intermetallic Co3Ni [P4/mmm, tetragonal], (110) surface plane, 3.4 Å film
functional: MACE-MPA-0 (machine-learned potential)
surface formation energy: 2.49 J/m²

Ge2O6Sn [C2/c, monoclinic]
functional: vdW-DF-C09
formation enthalpy: -1.58 eV/atom

indium gallium arsenide InGa2As3 [Cm, monoclinic], Vac_Ga⁰, 30-atom cell
functional: revPBE+D3
calculated occupied-unoccupied gap: 0.000 eV

HfSi (hafnium monosilicide) [P6_3/mmc, hexagonal]
functional: DFT-PBE
mean atomic volume: 20.2 Å³/atom
measured: HfSi (Pnma): volume = 16.97 Å³/atom (diffraction)

strontium bismuth oxide Sr4Bi2O [I4/mmm, tetragonal], (100) surface plane, 7.6 Å film
functional: DFT-PBEsol
work function Φ: 2.38 eV

GeN4Si2 [Cc, monoclinic], Sb_Ge, 1 in 4
functional: DFT (r2SCAN)
remark: doubtful: it includes the strain energy of another functional's geometry
substitution energy E_sub: 4.03 eV

intermetallic YIn3, (111)-oriented film, about 10 Å thick
functional: DFT-PBE
work function Φ: 3.97 eV

calcium strontium fluoride CaSrF4 [R-3m, rhombohedral], Vac_F⁰ (10-fold site), 24-atom cell, from the pure elements
functional: SevenNet-0+D3(BJ) (machine-learned potential)
energy of formation: 6.52 eV

fluorite-type SrCl2 [Fm-3m], (110) surface, 22.0 Å film
functional: DFT-PBE
remark: doubtful: it includes the strain energy of another functional's geometry
surface formation energy: 0.26 J/m²

Nb2O16SbTaY4 [C2, monoclinic]
functional: SevenNet-0 (machine-learned potential)
mean atomic volume: 12.7 Å³/atom

CsNiCl3 (caesium nickel chloride) [P6_3/mmc, hexagonal]
functional: hybrid DFT (HSE06)
maximum local spin moment: 1.687 μ_B
measured: ordered moment = 1.1 μB (for Ni, neutron diffraction)

AgAuF4 [Fmmm], Pb substituting for Ag, 1 in 4
functional: DFT (r2SCAN)
calculated width of the largest electronic gap close to EF: 1.496 eV
calculated occupied-unoccupied gap: 0.000 eV

intermetallic CoCuSn2 [P-3m1, trigonal]
functional: DFT-PBEsol
mean atomic volume: 17.2 Å³/atom

Na6SbBi [P-6m2], (11-20) surface, 10.7 Å film
functional: PET-MAD-S 1.6+D3(BJ) (machine-learned potential)
surface formation energy: 0.50 J/m²

BiInSb2Se2Te4 [Pm, monoclinic]
functional: PBEsol+D3
remark: doubtful: it includes the strain energy of another functional's geometry
mixing enthalpy with respect to Pm BiSbSeTe2 and Pm InSbSeTe2: 8.281 meV/atom

InAs (indium monoarsenide), Ge_As, 1 in 16
functional: rSCAN
remark: doubtful: it includes the strain energy of another functional's geometry
substitution energy E_sub: 1.40 eV

sodium zinc arsenide NaZnAs [P4/nmm, tetragonal]
functional: rSCAN
calculated width of the largest electronic gap close to EF: 0.903 eV
calculated occupied-unoccupied gap: 0.903 eV

Bi2Sb2Te5Se [Cm], (010) surface, 4.3 Å film
functional: DFT-PBE
mean nearest-neighbor separation: 2.771 Å
geometric slab thickness excluding atomic radii: 5.190 Å
minimum nearest-neighbour distance: 2.657 Å

Fe2O3 (diiron trioxide) [R-3c, rhombohedral], (0001) surface plane, 6.6 Å film
functional: DFT-PBEsol
surface formation energy: 1.40 J/m²
measured: Fe2O3 (R-3c): mean surface energy = 1.357 J/m²

BGaN2 [P3m1, trigonal], (11-20) surface plane, 5.7 Å film
functional: HSE06@PBE
calculated lowest direct band-gap energy E_dir: 3.118 eV

Co4Ge3Si [Cm, monoclinic], (010) surface plane, 3.6 Å film
functional: DFT-PBE
density of states N(E) averaged over approximately EF ± 0.2 eV: 0.857 states/eV per atom

In2SSe [R3m, rhombohedral]
functional: PET-MAD-S 1.6+D3(BJ) (machine-learned potential)
remark: without LO-TO splitting
highest-frequency Γ mode without LO–TO splitting: 290 cm^-1

tetragonal germanium(IV) oxide
functional: DFT (LDA)
lattice parameter along the a axis: 4.382 Å
c-axis lattice parameter: 2.868 Å
measured: a = 4.4, c = 2.87 Å (C4 (rutile) type)

L10 NiPd [P4/mmm, tetragonal], (110) surface plane, 7.5 Å film
functional: DFT-PBEsol
net magnetic moment μ: 0.55 μB/atom